orthorhombic La2PdSe3 (lanthanum palladium selenide) in Pnma, no. 62 by r2SCAN+rVV10 => lattice thermal conductivity along a at 300 K by the Boltzmann equation in r2SCAN 0.59 W/(m K), lattice thermal conductivity along b at 300 K by the Boltzmann equation in r2SCAN 1.02 W/(m K), lattice thermal conductivity along c at 300 K by the Boltzmann equation in r2SCAN 0.59 W/(m K), free path beyond which half of the heat is carried at 300 K by the Boltzmann equation in r2SCAN 5.0 nm, mean lattice thermal conductivity with one isotope of each element at 300 K by the Boltzmann equation in r2SCAN 0.74 W/(m K), share of the heat-carrying phonons' scattering that is by four-phonon collisions at 300 K by the Boltzmann equation in r2SCAN 20.0 %
orthorhombic Cu3Se2S in Cmcm, no. 63 by r2SCAN (remark: without scattering by electrons; metallic, and in good metals electrons carry most of the heat; the lattice part leaves out scattering by electrons, so may be too high) => lattice thermal conductivity along a at 300 K by the Boltzmann equation in r2SCAN 3.06 W/(m K), lattice thermal conductivity along b at 300 K by the Boltzmann equation in r2SCAN 2.73 W/(m K), lattice thermal conductivity along c at 300 K by the Boltzmann equation in r2SCAN 1.07 W/(m K), mean lattice thermal conductivity with one isotope of each element at 300 K by the Boltzmann equation in r2SCAN 2.30 W/(m K), lattice thermal conductivity in its best direction at 300 K by the Boltzmann equation in r2SCAN 3.06 W/(m K)
rhombohedral Bi2Te2S in R-3m, no. 166 by r2SCAN+rVV10 => lattice thermal conductivity along a at 300 K by the Boltzmann equation in r2SCAN 2.88 W/(m K), lattice thermal conductivity along b at 300 K by the Boltzmann equation in r2SCAN 2.88 W/(m K), lattice thermal conductivity along c at 300 K by the Boltzmann equation in r2SCAN 0.73 W/(m K), free path beyond which half of the heat is carried at 300 K by the Boltzmann equation in r2SCAN 37.4 nm, mean lattice thermal conductivity with one isotope of each element at 300 K by the Boltzmann equation in r2SCAN 2.17 W/(m K), share of the heat-carrying phonons' scattering that is by four-phonon collisions at 300 K by the Boltzmann equation in r2SCAN 11.0 %
CuAuS in Cmcm by r2SCAN => lattice thermal conductivity along a at 300 K by the Boltzmann equation in r2SCAN 4.25 W/(m K), lattice thermal conductivity along b at 300 K by the Boltzmann equation in r2SCAN 1.64 W/(m K), lattice thermal conductivity along c at 300 K by the Boltzmann equation in r2SCAN 3.09 W/(m K), free path beyond which half of the heat is carried at 300 K by the Boltzmann equation in r2SCAN 20.0 nm, mean lattice thermal conductivity with one isotope of each element at 300 K by the Boltzmann equation in r2SCAN 3.00 W/(m K), share of the heat-carrying phonons' scattering that is by four-phonon collisions at 300 K by the Boltzmann equation in r2SCAN 20.9 %
rhombohedral PbSnTe2 (lead tin telluride) in R-3m, no. 166 by r2SCAN+rVV10 => lattice thermal conductivity along a at 300 K by the Boltzmann equation in r2SCAN 1.15 W/(m K), lattice thermal conductivity along b at 300 K by the Boltzmann equation in r2SCAN 1.15 W/(m K), lattice thermal conductivity along c at 300 K by the Boltzmann equation in r2SCAN 1.11 W/(m K), free path beyond which half of the heat is carried at 300 K by the Boltzmann equation in r2SCAN 3.0 nm, mean lattice thermal conductivity with one isotope of each element at 300 K by the Boltzmann equation in r2SCAN 1.14 W/(m K), share of the heat-carrying phonons' scattering that is by four-phonon collisions at 300 K by the Boltzmann equation in r2SCAN 19.0 %; vs experiment: Pb0.5Sn0.5Te (alloy, Fm-3m): thermal conductivity = 0.77 W/(m K) (295 K, less the electrons' part)
Y2Te3 in Fddd by r2SCAN => lattice thermal conductivity along a at 300 K by the Boltzmann equation in r2SCAN 2.60 W/(m K), lattice thermal conductivity along b at 300 K by the Boltzmann equation in r2SCAN 2.78 W/(m K), lattice thermal conductivity along c at 300 K by the Boltzmann equation in r2SCAN 2.54 W/(m K), free path beyond which half of the heat is carried at 300 K by the Boltzmann equation in r2SCAN 70.7 nm, mean lattice thermal conductivity with one isotope of each element at 300 K by the Boltzmann equation in r2SCAN 2.66 W/(m K), share of the heat-carrying phonons' scattering that is by four-phonon collisions at 300 K by the Boltzmann equation in r2SCAN 5.1 %
RuNbSb half-Heusler by r2SCAN+rVV10 => lattice thermal conductivity along a at 300 K by the Boltzmann equation in r2SCAN 24.44 W/(m K), lattice thermal conductivity along b at 300 K by the Boltzmann equation in r2SCAN 24.44 W/(m K), lattice thermal conductivity along c at 300 K by the Boltzmann equation in r2SCAN 24.44 W/(m K), free path beyond which half of the heat is carried at 300 K by the Boltzmann equation in r2SCAN 71.0 nm, mean lattice thermal conductivity with one isotope of each element at 300 K by the Boltzmann equation in r2SCAN 25.30 W/(m K), share of the heat-carrying phonons' scattering that is by four-phonon collisions at 300 K by the Boltzmann equation in r2SCAN 3.0 %
monoclinic VS3 (vanadium sulfide) in P21/m, no. 11 by r2SCAN+rVV10 (remark: without scattering by spins) => lattice thermal conductivity along a at 300 K by the Boltzmann equation in r2SCAN 9.26 W/(m K), lattice thermal conductivity along b at 300 K by the Boltzmann equation in r2SCAN 13.22 W/(m K), lattice thermal conductivity along c at 300 K by the Boltzmann equation in r2SCAN 1.36 W/(m K), mean lattice thermal conductivity with one isotope of each element at 300 K by the Boltzmann equation in r2SCAN 7.95 W/(m K), lattice thermal conductivity in r2SCAN with dispersion forces at 300 K in the best direction 13.2 W/(m K)
orthorhombic Nb2O5 (niobium pentoxide) in Pmmn, no. 59 by r2SCAN => lattice thermal conductivity along a at 300 K by the Boltzmann equation in r2SCAN 10.72 W/(m K), lattice thermal conductivity along b at 300 K by the Boltzmann equation in r2SCAN 5.35 W/(m K), lattice thermal conductivity along c at 300 K by the Boltzmann equation in r2SCAN 9.69 W/(m K), free path beyond which half of the heat is carried at 300 K by the Boltzmann equation in r2SCAN 19.4 nm, mean lattice thermal conductivity with one isotope of each element at 300 K by the Boltzmann equation in r2SCAN 8.60 W/(m K), share of the heat-carrying phonons' scattering that is by four-phonon collisions at 300 K by the Boltzmann equation in r2SCAN 9.6 %; vs experiment: Nb2O5 (amorphous): thermal conductivity = 1.1 W/(m K) (film, 298 K, after heating to 500 C, picosecond thermoreflectance)
tetragonal In2AsP in P-4m2, no. 115 by r2SCAN+rVV10 => lattice thermal conductivity along a at 300 K by the Boltzmann equation in r2SCAN 38.68 W/(m K), lattice thermal conductivity along b at 300 K by the Boltzmann equation in r2SCAN 38.68 W/(m K), lattice thermal conductivity along c at 300 K by the Boltzmann equation in r2SCAN 36.00 W/(m K), free path beyond which half of the heat is carried at 300 K by the Boltzmann equation in r2SCAN 949.9 nm, mean lattice thermal conductivity with one isotope of each element at 300 K by the Boltzmann equation in r2SCAN 37.89 W/(m K), share of the heat-carrying phonons' scattering that is by four-phonon collisions at 300 K by the Boltzmann equation in r2SCAN 33.0 %
triclinic Ga3AlO6 (gallium aluminum oxide) in P-1, no. 2 by r2SCAN => lattice thermal conductivity along a at 300 K by the Boltzmann equation in r2SCAN 17.35 W/(m K), lattice thermal conductivity along b at 300 K by the Boltzmann equation in r2SCAN 13.86 W/(m K), lattice thermal conductivity along c at 300 K by the Boltzmann equation in r2SCAN 16.81 W/(m K), free path beyond which half of the heat is carried at 300 K by the Boltzmann equation in r2SCAN 100.6 nm, mean lattice thermal conductivity with one isotope of each element at 300 K by the Boltzmann equation in r2SCAN 15.87 W/(m K), share of the heat-carrying phonons' scattering that is by four-phonon collisions at 300 K by the Boltzmann equation in r2SCAN 3.5 %
rhombohedral Y3InS6 (yttrium indium sulfide) in R3, no. 146 by r2SCAN => lattice thermal conductivity along a at 300 K by the Boltzmann equation in r2SCAN 2.87 W/(m K), lattice thermal conductivity along b at 300 K by the Boltzmann equation in r2SCAN 2.87 W/(m K), lattice thermal conductivity along c at 300 K by the Boltzmann equation in r2SCAN 3.19 W/(m K), free path beyond which half of the heat is carried at 300 K by the Boltzmann equation in r2SCAN 45.9 nm, mean lattice thermal conductivity with one isotope of each element at 300 K by the Boltzmann equation in r2SCAN 2.98 W/(m K), share of the heat-carrying phonons' scattering that is by four-phonon collisions at 300 K by the Boltzmann equation in r2SCAN 7.0 %
beta-vanadium pentoxide in P21/m, no. 11 by r2SCAN+rVV10 => lattice thermal conductivity along a at 300 K by the Boltzmann equation in r2SCAN 6.67 W/(m K), lattice thermal conductivity along b at 300 K by the Boltzmann equation in r2SCAN 11.70 W/(m K), lattice thermal conductivity along c at 300 K by the Boltzmann equation in r2SCAN 2.20 W/(m K), free path beyond which half of the heat is carried at 300 K by the Boltzmann equation in r2SCAN 18.7 nm, mean lattice thermal conductivity with one isotope of each element at 300 K by the Boltzmann equation in r2SCAN 6.86 W/(m K), share of the heat-carrying phonons' scattering that is by four-phonon collisions at 300 K by the Boltzmann equation in r2SCAN 7.9 %; vs experiment: V2O5 (Pmmn): thermal conductivity = 4.4 W/(m K) (298 K)
Cu2MgSiS4 in Pmn21 by r2SCAN => lattice thermal conductivity along a at 300 K by the Boltzmann equation in r2SCAN 5.38 W/(m K), lattice thermal conductivity along b at 300 K by the Boltzmann equation in r2SCAN 4.15 W/(m K), lattice thermal conductivity along c at 300 K by the Boltzmann equation in r2SCAN 4.99 W/(m K), free path beyond which half of the heat is carried at 300 K by the Boltzmann equation in r2SCAN 137.0 nm, mean lattice thermal conductivity with one isotope of each element at 300 K by the Boltzmann equation in r2SCAN 4.87 W/(m K), share of the heat-carrying phonons' scattering that is by four-phonon collisions at 300 K by the Boltzmann equation in r2SCAN 10.9 %
chalcopyrite zinc silicon phosphide by r2SCAN => lattice thermal conductivity along a at 300 K by the Boltzmann equation in r2SCAN 27.64 W/(m K), lattice thermal conductivity along b at 300 K by the Boltzmann equation in r2SCAN 27.64 W/(m K), lattice thermal conductivity along c at 300 K by the Boltzmann equation in r2SCAN 28.00 W/(m K), free path beyond which half of the heat is carried at 300 K by the Boltzmann equation in r2SCAN 517.6 nm, mean lattice thermal conductivity with one isotope of each element at 300 K by the Boltzmann equation in r2SCAN 28.73 W/(m K), share of the heat-carrying phonons' scattering that is by four-phonon collisions at 300 K by the Boltzmann equation in r2SCAN 5.7 %
rhombohedral GaAlO2 (gallium aluminum oxide) in R-3m, no. 166 by r2SCAN (remark: without scattering by electrons) => lattice thermal conductivity along a at 300 K by the Boltzmann equation in r2SCAN 45.83 W/(m K), lattice thermal conductivity along b at 300 K by the Boltzmann equation in r2SCAN 45.83 W/(m K), lattice thermal conductivity along c at 300 K by the Boltzmann equation in r2SCAN 22.74 W/(m K), mean lattice thermal conductivity with one isotope of each element at 300 K by the Boltzmann equation in r2SCAN 38.67 W/(m K), lattice thermal conductivity in its best direction at 300 K by the Boltzmann equation in r2SCAN 45.83 W/(m K)
monoclinic FeAsTe in P21/c, no. 14 by r2SCAN => lattice thermal conductivity along a at 300 K by the Boltzmann equation in r2SCAN 17.24 W/(m K), lattice thermal conductivity along b at 300 K by the Boltzmann equation in r2SCAN 18.22 W/(m K), lattice thermal conductivity along c at 300 K by the Boltzmann equation in r2SCAN 19.09 W/(m K), free path beyond which half of the heat is carried at 300 K by the Boltzmann equation in r2SCAN 94.2 nm, mean lattice thermal conductivity with one isotope of each element at 300 K by the Boltzmann equation in r2SCAN 18.37 W/(m K), share of the heat-carrying phonons' scattering that is by four-phonon collisions at 300 K by the Boltzmann equation in r2SCAN 2.0 %
hexagonal zinc indium sulfide in P-3m1, no. 164 by r2SCAN+rVV10 => lattice thermal conductivity along a at 300 K by the Boltzmann equation in r2SCAN 5.64 W/(m K), lattice thermal conductivity along b at 300 K by the Boltzmann equation in r2SCAN 5.64 W/(m K), lattice thermal conductivity along c at 300 K by the Boltzmann equation in r2SCAN 0.81 W/(m K), free path beyond which half of the heat is carried at 300 K by the Boltzmann equation in r2SCAN 30.8 nm, mean lattice thermal conductivity with one isotope of each element at 300 K by the Boltzmann equation in r2SCAN 4.08 W/(m K), share of the heat-carrying phonons' scattering that is by four-phonon collisions at 300 K by the Boltzmann equation in r2SCAN 12.1 %
Aurivillius-phase strontium bismuth tantalate in Cmc21, no. 36 by r2SCAN => lattice thermal conductivity along a at 300 K by the Boltzmann equation in r2SCAN 0.86 W/(m K), lattice thermal conductivity along b at 300 K by the Boltzmann equation in r2SCAN 2.06 W/(m K), lattice thermal conductivity along c at 300 K by the Boltzmann equation in r2SCAN 2.08 W/(m K), free path beyond which half of the heat is carried at 300 K by the Boltzmann equation in r2SCAN 1.5 nm, mean lattice thermal conductivity with one isotope of each element at 300 K by the Boltzmann equation in r2SCAN 1.67 W/(m K), share of the heat-carrying phonons' scattering that is by four-phonon collisions at 300 K by the Boltzmann equation in r2SCAN 14.0 %
orthorhombic Ru-Ga compound RuGa2 in Fddd, no. 70 by r2SCAN => lattice thermal conductivity along a at 300 K by the Boltzmann equation in r2SCAN 6.28 W/(m K), lattice thermal conductivity along b at 300 K by the Boltzmann equation in r2SCAN 5.96 W/(m K), lattice thermal conductivity along c at 300 K by the Boltzmann equation in r2SCAN 10.39 W/(m K), free path beyond which half of the heat is carried at 300 K by the Boltzmann equation in r2SCAN 20.5 nm, mean lattice thermal conductivity with one isotope of each element at 300 K by the Boltzmann equation in r2SCAN 7.76 W/(m K), share of the heat-carrying phonons' scattering that is by four-phonon collisions at 300 K by the Boltzmann equation in r2SCAN 7.6 %; vs experiment: thermal conductivity = 7 W/(m K) (polycrystal, 95% dense, 295 K, laser flash)
rhombohedral GdBiO3 (gadolinium bismuth oxide) in R-3, no. 148 by r2SCAN (remark: without scattering by spins) => lattice thermal conductivity along a at 300 K by the Boltzmann equation in r2SCAN 3.38 W/(m K), lattice thermal conductivity along b at 300 K by the Boltzmann equation in r2SCAN 3.38 W/(m K), lattice thermal conductivity along c at 300 K by the Boltzmann equation in r2SCAN 2.85 W/(m K), mean lattice thermal conductivity with one isotope of each element at 300 K by the Boltzmann equation in r2SCAN 3.21 W/(m K), lattice thermal conductivity in its best direction at 300 K by the Boltzmann equation in r2SCAN 3.38 W/(m K)
orthorhombic BaAg2SnS4 (barium silver tin sulfide) in I222, no. 23 by r2SCAN+rVV10 => lattice thermal conductivity along a at 300 K by the Boltzmann equation in r2SCAN 0.98 W/(m K), lattice thermal conductivity along b at 300 K by the Boltzmann equation in r2SCAN 0.64 W/(m K), lattice thermal conductivity along c at 300 K by the Boltzmann equation in r2SCAN 0.77 W/(m K), free path beyond which half of the heat is carried at 300 K by the Boltzmann equation in r2SCAN 21.9 nm, mean lattice thermal conductivity with one isotope of each element at 300 K by the Boltzmann equation in r2SCAN 0.80 W/(m K), share of the heat-carrying phonons' scattering that is by four-phonon collisions at 300 K by the Boltzmann equation in r2SCAN 20.2 %
orthorhombic NaH2AsO4·H2O in P212121, no. 19 by r2SCAN => lattice thermal conductivity along a at 300 K by the Boltzmann equation in r2SCAN 1.36 W/(m K), lattice thermal conductivity along b at 300 K by the Boltzmann equation in r2SCAN 1.72 W/(m K), lattice thermal conductivity along c at 300 K by the Boltzmann equation in r2SCAN 1.40 W/(m K), free path beyond which half of the heat is carried at 300 K by the Boltzmann equation in r2SCAN 9.7 nm, mean lattice thermal conductivity with one isotope of each element at 300 K by the Boltzmann equation in r2SCAN 1.50 W/(m K), share of the heat-carrying phonons' scattering that is by four-phonon collisions at 300 K by the Boltzmann equation in r2SCAN 17.2 %
hexagonal RbScO2 (rubidium scandium oxide) in P63/mmc, no. 194 by r2SCAN => lattice thermal conductivity along a at 300 K by the Boltzmann equation in r2SCAN 9.99 W/(m K), lattice thermal conductivity along b at 300 K by the Boltzmann equation in r2SCAN 9.99 W/(m K), lattice thermal conductivity along c at 300 K by the Boltzmann equation in r2SCAN 7.10 W/(m K), free path beyond which half of the heat is carried at 300 K by the Boltzmann equation in r2SCAN 17.5 nm, mean lattice thermal conductivity with one isotope of each element at 300 K by the Boltzmann equation in r2SCAN 9.11 W/(m K), share of the heat-carrying phonons' scattering that is by four-phonon collisions at 300 K by the Boltzmann equation in r2SCAN 8.0 %
orthorhombic CaSn2O3 (calcium tin oxide) in Pnma, no. 62 by r2SCAN => lattice thermal conductivity along a at 300 K by the Boltzmann equation in r2SCAN 2.70 W/(m K), lattice thermal conductivity along b at 300 K by the Boltzmann equation in r2SCAN 7.51 W/(m K), lattice thermal conductivity along c at 300 K by the Boltzmann equation in r2SCAN 2.88 W/(m K), free path beyond which half of the heat is carried at 300 K by the Boltzmann equation in r2SCAN 31.2 nm, mean lattice thermal conductivity with one isotope of each element at 300 K by the Boltzmann equation in r2SCAN 4.43 W/(m K), share of the heat-carrying phonons' scattering that is by four-phonon collisions at 300 K by the Boltzmann equation in r2SCAN 5.6 %
KYTe2 in R-3m by r2SCAN => lattice thermal conductivity along a at 300 K by the Boltzmann equation in r2SCAN 3.82 W/(m K), lattice thermal conductivity along b at 300 K by the Boltzmann equation in r2SCAN 3.82 W/(m K), lattice thermal conductivity along c at 300 K by the Boltzmann equation in r2SCAN 2.04 W/(m K), free path beyond which half of the heat is carried at 300 K by the Boltzmann equation in r2SCAN 17.7 nm, mean lattice thermal conductivity with one isotope of each element at 300 K by the Boltzmann equation in r2SCAN 3.29 W/(m K), share of the heat-carrying phonons' scattering that is by four-phonon collisions at 300 K by the Boltzmann equation in r2SCAN 12.5 %
double perovskite strontium magnesium tungstate in I4/m, no. 87 by r2SCAN => lattice thermal conductivity along a at 300 K by the Boltzmann equation in r2SCAN 2.54 W/(m K), lattice thermal conductivity along b at 300 K by the Boltzmann equation in r2SCAN 2.54 W/(m K), lattice thermal conductivity along c at 300 K by the Boltzmann equation in r2SCAN 3.10 W/(m K), free path beyond which half of the heat is carried at 300 K by the Boltzmann equation in r2SCAN 2.9 nm, mean lattice thermal conductivity with one isotope of each element at 300 K by the Boltzmann equation in r2SCAN 2.75 W/(m K), share of the heat-carrying phonons' scattering that is by four-phonon collisions at 300 K by the Boltzmann equation in r2SCAN 18.2 %
orthorhombic YCrO3 (yttrium chromite) in Pnma, no. 62 by r2SCAN (remark: without scattering by spins) => lattice thermal conductivity along a at 300 K by the Boltzmann equation in r2SCAN 9.56 W/(m K), lattice thermal conductivity along b at 300 K by the Boltzmann equation in r2SCAN 9.64 W/(m K), lattice thermal conductivity along c at 300 K by the Boltzmann equation in r2SCAN 9.73 W/(m K), mean lattice thermal conductivity with one isotope of each element at 300 K by the Boltzmann equation in r2SCAN 9.67 W/(m K), lattice thermal conductivity in its best direction at 300 K by the Boltzmann equation in r2SCAN 9.73 W/(m K)
tetragonal GdTbP2O8 in I-4m2, no. 119 by r2SCAN (remark: without scattering by spins) => lattice thermal conductivity along a at 300 K by the Boltzmann equation in r2SCAN 13.17 W/(m K), lattice thermal conductivity along b at 300 K by the Boltzmann equation in r2SCAN 13.17 W/(m K), lattice thermal conductivity along c at 300 K by the Boltzmann equation in r2SCAN 17.28 W/(m K), mean lattice thermal conductivity with one isotope of each element at 300 K by the Boltzmann equation in r2SCAN 14.62 W/(m K), lattice thermal conductivity in its best direction at 300 K by the Boltzmann equation in r2SCAN 17.28 W/(m K)
inverse perovskite Ba3GeO in Pnma, no. 62 by r2SCAN+rVV10 => lattice thermal conductivity along a at 300 K by the Boltzmann equation in r2SCAN 1.15 W/(m K), lattice thermal conductivity along b at 300 K by the Boltzmann equation in r2SCAN 1.20 W/(m K), lattice thermal conductivity along c at 300 K by the Boltzmann equation in r2SCAN 1.25 W/(m K), free path beyond which half of the heat is carried at 300 K by the Boltzmann equation in r2SCAN 9.9 nm, mean lattice thermal conductivity with one isotope of each element at 300 K by the Boltzmann equation in r2SCAN 1.21 W/(m K), share of the heat-carrying phonons' scattering that is by four-phonon collisions at 300 K by the Boltzmann equation in r2SCAN 10.9 %; vs experiment: thermal conductivity = 0.77 W/(m K) (polycrystal, 80.4% dense, 300 K, less the electrons' part, laser flash)
cubic Mg3CdS4 (magnesium cadmium sulfide) in P-43m, no. 215 by r2SCAN => lattice thermal conductivity along a at 300 K by the Boltzmann equation in r2SCAN 12.69 W/(m K), lattice thermal conductivity along b at 300 K by the Boltzmann equation in r2SCAN 12.69 W/(m K), lattice thermal conductivity along c at 300 K by the Boltzmann equation in r2SCAN 12.69 W/(m K), free path beyond which half of the heat is carried at 300 K by the Boltzmann equation in r2SCAN 87.6 nm, mean lattice thermal conductivity with one isotope of each element at 300 K by the Boltzmann equation in r2SCAN 13.12 W/(m K), share of the heat-carrying phonons' scattering that is by four-phonon collisions at 300 K by the Boltzmann equation in r2SCAN 11.7 %
tetragonal PbMg2SiP4 in I-4, no. 82 by r2SCAN => lattice thermal conductivity along a at 300 K by the Boltzmann equation in r2SCAN 12.96 W/(m K), lattice thermal conductivity along b at 300 K by the Boltzmann equation in r2SCAN 12.96 W/(m K), lattice thermal conductivity along c at 300 K by the Boltzmann equation in r2SCAN 11.59 W/(m K), free path beyond which half of the heat is carried at 300 K by the Boltzmann equation in r2SCAN 289.3 nm, mean lattice thermal conductivity with one isotope of each element at 300 K by the Boltzmann equation in r2SCAN 12.68 W/(m K), share of the heat-carrying phonons' scattering that is by four-phonon collisions at 300 K by the Boltzmann equation in r2SCAN 7.0 %